| formula | space group | experimental value | functional | calculated band gap [eV] |
|---|---|---|---|---|
| TlGaSeTe | P-3m1 | - | DFT-HSE06 | 0.00 |
| hexagonal magnesium cobalt silicide (MgCo6Si6) | P6/mmm | - | DFT-PBEsol | 0.00 |
| hexagonal diamond Si | P63/mmc | band gap = 1.2 eV (4-layer polytype, optical transmission) | DFT-HSE06 | 0.98 |
| cubic Au-Bi compound Au3Bi | Fm-3m | - | DFT-HSE06 | 0.00 |